DFT results

Task: estimate the SCAN result for Pt5Al3 (Cmmm) (remark: doubtful: it includes the strain energy of another functional's geometry).
Answer: ΔH_f -1.11 eV per atom
Measurements on Pt5Al3 (Pbam) find a formation enthalpy of -704 kJ/mol (quoted from the de Boer and Pretorius compilations).

Q: What does DFT-PBEsol give for Zr2AlN (R-3m)?
A: The basal-plane ρλ is 17.91 10⁻¹⁶ Ω m² and the ρ_0 × λ (∥ c) is 16.01 10⁻¹⁶ Ω m².

Q: What does MS0 give for rocksalt ZrC (Fm-3m)?
A: The density of states N(E) averaged over approximately E_F ± 0.2 eV is 0.135 states/eV per atom.

Q: What does DFT-HSE06 give for Hg4ZnSe2Te3 (R3m)?
A: The ΔH_f is -0.34 eV per atom.